Computed values

r²SCAN+U predicts that Li4Cr2Sn3V3O16 (space group P1) has a V/N of 11 Å3/atom.
r2SCAN meta-GGA predicts that Cs3Pr(PO4)2 (space group P-3m1) has a V/N of 19 Å3/atom.
r²SCAN+U predicts that V4OF11 (space group C2) has a V/N of 13 Å3/atom.
r2SCAN meta-GGA gives ordered Ba0.5Sr0.5Zn2 (space group Immm) a V/N of 27 Å3/atom.
r²SCAN+rVV10 gives NaEuCl4 (space group P2/c) a V/N of 27 Å3/atom.
r2SCAN meta-GGA gives Zr4CoAg (space group P4/mmm) a V/N of 20 Å3/atom.
r2SCAN meta-GGA gives Ta9W (space group P2_1/m) a V/N of 18 Å3/atom.
r²SCAN+rVV10 predicts that RbAu2SbSe4 (space group I222) has a V/N of 31 Å3/atom.
r2SCAN meta-GGA predicts that CaMg2PtAl3Ge2 (space group Amm2) has a V/N of 18 Å3/atom.
r²SCAN+rVV10 predicts that C7H5Cl3O (space group P21/c) has a V/N of 12 Å3/atom.
r²SCAN+rVV10 gives Pb3Bi2Po2S4 (space group R-3m) a V/N of 29 Å3/atom.
r2SCAN meta-GGA gives Ti4GeSbN2 (space group P-6m2) a V/N of 14 Å3/atom.
r2SCAN meta-GGA predicts that AgIn6Sn3 (space group P2_1/m) has a V/N of 26 Å3/atom.
r2SCAN meta-GGA gives La2Pt4AuGa3 (space group P-4m2) a V/N of 20 Å3/atom.
r²SCAN+U predicts that Na2HgNiF6 (space group P21/c) has a V/N of 13 Å3/atom.
r2SCAN meta-GGA gives Nb3WCr8 (space group P3m1) a V/N of 14 Å3/atom.
r2SCAN meta-GGA predicts that SmAgPb (space group P6_3mc) has a V/N of 26 Å3/atom.
r2SCAN meta-GGA gives K2PuNb3O12 (space group R-3m) a V/N of 16 Å3/atom.
r2SCAN meta-GGA gives Pd2ZnSi2 (space group C2/m) a V/N of 16 Å3/atom.
r2SCAN meta-GGA gives Ca3In2Ge3O12 (space group Ia-3d) a V/N of 13 Å3/atom.
r2SCAN meta-GGA predicts that MnPt6Sn (space group P4/mmm) has a V/N of 16 Å3/atom.
r²SCAN+rVV10 gives AgAuSbTe3 (space group P2_1/m) a V/N of 27 Å3/atom.
r2SCAN meta-GGA predicts that Pb3Ga10GeO20 (space group C2/m) has a V/N of 13 Å3/atom. In experiments on Pb3Ga10GeO20 (C2/m), the volume is 12.95 Å³/atom (diffraction).
r2SCAN meta-GGA gives La3Rh4Sb4 (space group Immm) a V/N of 24 Å3/atom.
r2SCAN meta-GGA predicts that SmTl3 (space group Pm-3m) has a V/N of 27 Å3/atom. As measured, SmTl3 (Pm-3m) has a volume of 26.16 Å³/atom (diffraction).
r2SCAN meta-GGA gives RuRh3In4 (space group P4/mmm) a V/N of 16 Å3/atom.
r²SCAN+rVV10 gives Rb5LiO2Se (space group P4/mmm) a V/N of 30 Å3/atom.
r²SCAN+rVV10 predicts that RbPbAlTe3 (space group Cmcm) has a V/N of 36 Å3/atom.
r²SCAN+rVV10 gives C14H19BF2O3 (space group P-1) a V/N of 8 Å3/atom.
r2SCAN meta-GGA gives Li6VO5Cl (space group F-43m) a V/N of 11 Å3/atom.
r2SCAN meta-GGA gives Ba5Ag3 (space group I4/mcm) a V/N of 41 Å3/atom.
r2SCAN meta-GGA gives Ba2Pd6BSb (space group R-3m) a V/N of 21 Å3/atom.